1. TiMo₃Te₈ (Pm): PBE+D3(BJ) cell length a 6.434 Å, unit-cell parameter b 3.453 Å, length of lattice vector c 13.07 Å, density 7.780 g/cm^3, avg. NN distance r_NN 2.730 Å, conventional unit cell angle β 94.20 °
2. BaCaGa₄P₄ (P3̄m1), (112̄0) slab, 7.9 Å film: PBE avg. NN distance r_NN 2.465 Å, vertical distance between the film's topmost and bottommost nuclei 6.738 Å, shortest interatomic distance 2.293 Å
3. Be₂Cd₂HgTe₅ (Cm), Te-site Sb (Sb_{Te}) (next to 1 Cd and 3 Hg), 1 in 15: r2SCAN (remark: doubtful: the moment doesn't fit the electron count, so bands are partly filled on this k-mesh) total spin magnetic moment of the cell 0.548 μB, maximum atom-resolved spin moment 0.070 μB
4. HfNb₅N₆ (C2/m): optB88-vdW calculated band gap 0.00 eV
5. Sc2TiSiO7 (Cm): SevenNet-0 (machine-learned potential) θ_D from elastic constants 576.2 K
6. AlTaO4 (Pbcn), (010) surface, 16.9 Å film: HSE06@PBE calculated minimum direct band gap 5.245 eV
7. rubidium hexafluorozirconate (P3̄m1): PBEsol heat of formation -3.42 eV per atom
8. Pt₂Pd₂GeSi₃ (Pm): r2SCAN DOS within ~0.4 eV of E_F 0.249 states/eV per atom
9. pyrite-type palladium diselenide, (001) slab, 6.3 Å film: PBE workfunction 5.11 eV [experimental value: PdSe2 (puckered pentagonal layered, Pbca): work function = 4.88 eV (film, 20 layers, Kelvin probe force microscopy)]
10. In3GaSe4 (P3m1): r2SCAN+D3(BJ) cell length a 3.950 Å, length of lattice vector c 16.77 Å
11. ScZnInO₄ (R3m), (112̄0) slab, 8.5 Å film: r2SCAN ionization energy 5.57 eV
12. 3C-aluminum nitride, (110) slab, 15.5 Å film: PBE+D3 electron affinity χ 2.80 eV [experimental value: AlN (P63mc): electron affinity = 1.9 eV]
13. In₂GaAlSb₄ (Pmm2): PBE0 calculated band gap 1.53 eV
14. zirconia (P4₂/nmc), (100) slab, 9.0 Å film: r2SCAN+rVV10 ionization energy 5.38 eV
15. ZrPtGe₂ (Pmn2₁), (100) slab, 4.1 Å film: PBE (remark: doubtful: it includes the strain energy of another functional's geometry) γ_surf 1.10 J m⁻²
16. lithium nitride hydride (I4₁/a): r2SCAN cell length a 4.832 Å, length of lattice vector c 9.833 Å, density 1.238 g/cm^3, avg. NN distance r_NN 1.940 Å, shortest interatomic distance 1.926 Å [experimental value: a = 4.886, c = 9.918 Å (tetragonal low-temperature phase, 298 K, powder XRD)]
17. InTe (P-6m2), sheet, 2 layers: PBE+D3(BJ) calculated band gap 0.96 eV [experimental value: InTe (P63/mmc): band gap = 1.8 eV (film, 2 layers, scanning tunnelling spectroscopy)]
18. Sr₂ZrTiO₆ (I4/m): PBEsol atomic volume 12.7 Å³/atom
19. WMoO₆ (Pm), W-site Ta (Ta_{W}), 1 in 4: rev-vdW-DF2 substitution energy -0.20 eV
20. LiNbO3-type magnesium metasilicate, (112̄0) slab, 9.7 Å film: r2SCAN+rVV10 ionization energy 6.78 eV
21. PbSnS2 (C2/m), (100) surface, 20.6 Å film: HSE06 ionization energy 4.47 eV
22. Ni₂CuSn (Ama2): MACE-MPA-0 (machine-learned potential) bulk modulus K 140 GPa
23. HfO2 (P42/nmc), neutral O vacancy, 24-atom cell: PBE maximum atomic displacement in the host lattice 0.081 Å
24. Ge₃Si₃N₈ (P6̄): LDA calculated widest gap in the density of states around E_F 3.251 eV, calculated energy separation between the highest filled and lowest empty states 3.251 eV